Within DFT (r2SCAN), ScOsGa2 [Pm-3m] is found to have a volume per atom of 15.9 Å³/atom.
wurtzite boron nitride was studied in vdW-DF-cx, where its volume per atom equals 6.0 Å³/atom. In the lab, BN (F-43m) shows a volume of 5.91 Å³/atom (diffraction).
Within DFT (r2SCAN), Ca2SiB7 [Cmmm] is found to have a density of 2.47 g/cm^3, an E_hull (compound itself excluded from the hull) of 12 meV per atom, an energy of cohesion of 5.70 eV/atom and a density of states at the Fermi level of 0.11 per eV per atom.
Within DFT-PBE, LaCu2O4 [I41/a] (no spin) is found to have a volume per atom of 12.4 Å³/atom.
Within DFT-PBE, vacancy-ordered double perovskite cesium hexaiodoplatinate(IV) is found to have a density of 4.98 g/cm^3 and an energy of cohesion of 2.48 eV/atom.
Ga3MoO6 [R-3] (element: Mo) was studied in PBEsol+U+V (U and V by linear response), where its Eg (PBEsol+U+V) equals 2.29 eV.
Within DFT-PBE, BaYBO₆C [P2₁/m, no. 11] is found to have a volume per atom of 13.5 Å³/atom.
Within hybrid DFT (HSE06), VZrF₆ [R-3, no. 148] is found to have a theoretical minimum direct band gap of 3.32 eV.
CoPd12B6 [R-3] was studied in DFT (r2SCAN), where its formation energy per atom equals -0.10 eV/atom.
Cu2FeSnS4 [Pmn21] was studied in DFT (r2SCAN), where its net spin moment equals 0.00 μ_B/atom.
barium cuprate [Pnma, no. 62] was studied in a study of an altermagnet's splitting in HSE06 (with PBEsol's k-mesh correction) (remark: from a coarse k-mesh), where its mean AM spin splitting at the HSE06 level equals 0.004 eV.
Within r2SCAN+rVV10, Zr₂Hf₆B₃Te₆ [R-3m, no. 166] is found to have a formation energy per atom of -0.89 eV/atom.
Within anisotropic Eliashberg theory in PBEsol, NiAsSe [P213] is found to have a Tc (aniso. Eliashberg) of 0.0 K.
Within DFT (r2SCAN), FeRb₂F₄ [I4/mmm, no. 139] is found to have a formation energy per atom of -2.76 eV/atom.
FeOCl [Imma] was studied in r2SCAN+rVV10, where its density equals 3.78 g/cm^3 and its energy of cohesion equals 4.40 eV/atom. When FeOCl (Pmmn) is measured, the density is 3.606 g/cm³ (single crystal, X-ray density).
Within DFT (r2SCAN), AlBe₂B [I4mm, no. 107] is found to have a volume per atom of 10.1 Å³/atom.
Pt₂NiFe [P4/mmm, no. 123] was studied in DFT-PBE, where its anisotropy field μ0H_A (PBE) equals 6.8 T, its hardness parameter κ calculated with PBE equals 1.81, its theoretical limit of the maximum energy product (BH)_max in PBE equals 211 kJ/m³ and its magnetization μ_0M (PBE) equals 1.03 T.
Cs₂AlH₆B [Cmcm, no. 63] was studied in hybrid DFT (HSE06), where its theoretical bandgap energy equals 1.32 eV.
Within r2SCAN+rVV10, caesium tetraiodomercurate [P2₁/m, no. 11] is found to have a formation energy per atom of -1.20 eV/atom.
Within a fit to the RPA's screening (on r2SCAN's bands), CsCl-type rubidium iodide is found to have an inverse screening length of 1.17 Å⁻¹.
Within r2SCAN+U, CrZnKF₆ [R-3m, no. 166] is found to have a largest atom-resolved magnetic moment of 2.38 μB, a μ_0M_s of 0.00 T and a FM stabilisation energy against the most favourable competing order of -18.7 meV per magnetic atom.
Within hybrid DFT (HSE06), LiHg2InTe4 [I-42m] is found to have a theoretical minimum direct band gap of 1.20 eV.
Within r2SCAN+U, FeO₃ [Pm-3m, no. 221] is found to have a formation energy per atom of -0.32 eV/atom.
FeMnTe₂ [P-4m2, no. 115] was studied in DFT (r2SCAN), where its density equals 5.35 g/cm^3 and its energy of cohesion equals 3.43 eV/atom.
FeCs₂Cl₆ [Fm-3m, no. 225] was studied in r2SCAN+U, where its density equals 3.30 g/cm^3 and its density of states at the Fermi level equals 0.59 per eV per atom.
RbLu2TaO6 [P21] was studied in DFT-PBEsol, where its theoretical minimum direct band gap equals 4.01 eV.
ZnAuHf₃Sc [P4mm, no. 99] was studied in DFT (r2SCAN), where its theoretical bandgap energy equals 0.00 eV.
RhPd₂Te₂ [P-3m1, no. 164] was studied in r2SCAN+rVV10, where its volume per atom equals 19.8 Å³/atom.
ThFe2P2 [I4/mmm] was studied in r2SCAN+rVV10, where its net spin moment equals 0.00 μ_B/atom.
Within DFT-PBE, LiAuI4 [P21/c] is found to have a density of 5.35 g/cm^3, an E_hull (compound itself excluded from the hull) of 11 meV per atom and an energy of cohesion of 2.10 eV/atom.
Within DFT (r2SCAN), FeAuC₃N₃ [Cm, no. 8] is found to have a density of 3.48 g/cm^3, an E_hull (compound itself excluded from the hull) of 391 meV per atom and an energy of cohesion of 5.31 eV/atom.
Within DFT (r2SCAN), CrSBr [Pmmn] is found to have a largest atom-resolved magnetic moment of 2.79 μB, a μ_0M_s of 0.50 T and a FM stabilisation energy against the most favourable competing order of 0.0 meV per magnetic atom. Experimentally, it has an ordered moment of 3.09 μB (for Cr, at 1.8 K, by neutron diffraction, on a powder) and a saturation moment per atom of 0.9167 μB (orthorhombic layered van der Waals, single crystal, in a saturating field, magnetization).